DFT results

According to SevenNet-0 (machine-learned potential), orthorhombic Fe$_2$Co$_3$Ni$_3$ (space group Pmmm, orthorhombic) ((001) plane strained biaxially by +1.5%) has a V/N of 11.1 A^3/atom.
At the DFT-PBEsol level, orthorhombic GeSi$_2$O$_6$ (space group C222, orthorhombic) (uniaxial [001] strain of -2.25%, laterally clamped) shows an average nearest-neighbor distance of 1.622 Å, a shortest Si–neighbor distance in the first coordination shell of 1.606 Å and a largest Si–ligand distance in the first coordination shell of 1.613 Å.
According to DFT-PBE, cubic zirconium ditelluride (space group Pa-3, cubic) (remark: doubtful: it includes the strain energy of another functional's geometry) has a relative total energy (Cmce phase taken as zero) of 277.0 meV/atom.
At the MACE-MPA-0+D3(BJ) (machine-learned potential) level, hexagonal In$_2$GaAlO$_6$ (space group P-6m2, hexagonal) shows a formation enthalpy of -2.23 eV per atom.
According to rev-vdW-DF2, trigonal W$_2$V$_2$SeTe$_7$ (space group P3m1, trigonal) (constrained to the W$_2$Mo$_2$SeTe$_7$ lattice) has a computed band gap of 0.00 eV.
When AgGaTe2 (I-42d) is measured, the formation enthalpy is -119.6 kJ/mol, or -0.3099 eV/atom (298 K, EMF). At the PET-OMat-S (machine-learned potential) level, orthorhombic silver gallium telluride (space group Ama2, orthorhombic) shows a formation enthalpy of -0.25 eV per atom.
According to DFT-PBEsol, orthorhombic MoGeSi (space group Pnma, orthorhombic) ((001) plane strained biaxially by +1.2%) has a largest Ge–ligand distance in the first coordination shell of 2.996 Å and a strain along the (001) plane normal of -0.557 %.
According to PET-MAD-S 1.6+D3(BJ) (machine-learned potential), B2 rubidium iodide ((001) plane strained biaxially by -2%) has an energy relative to the unstrained structure of 4.179 meV/atom and a half-trace of the in-plane stress tensor (compression negative) of -0.813 GPa.
When Fe5Si3 (P63/mcm) is measured, the volume is 11.58 Å³/atom (diffraction). According to vdW-DF-C09, eta-Fe$_5$Si$_3$ has a V/N of 11.1 A^3/atom.
According to DFT-PBE, tetragonal Pb$_3$ZrTi$_2$O$_9$ (space group P4/mmm, tetragonal) has a computed band gap of 1.63 eV.
According to PBE+U, tetragonal LiCuCrF$_6$ (space group P4$_2$nm, tetragonal) has a formation enthalpy of -2.67 eV per atom.
According to DFT-PBE, a 2D form of ordered In$_{0.5}$Ga$_{0.5}$Se (uniaxial strain of +0.8% in the sheet plane, transverse to the shortest primitive vector) has an average nearest-neighbor distance of 2.593 Å, a distance between the outermost atomic planes of 5.114 Å, a shortest In–neighbor distance in the first coordination shell of 2.644 Å, a largest In–ligand distance in the first coordination shell of 2.647 Å and a transverse in-plane strain ε$_{trans}$ of -0.198 %.